crystal, symmetry, functional, polycrystalline P-wave velocity [km s⁻¹], transverse sound velocity v_t of the polycrystalline aggregate [km s⁻¹], elastic Debye temperature θ_D [K], observed
NaAg2, Fd-3m, PET-OMAD-S (machine-learned potential), 3.637, 1.896, 232.1, "Debye temperature 233 K (polycrystal, calorimetric, low-temperature heat capacity)"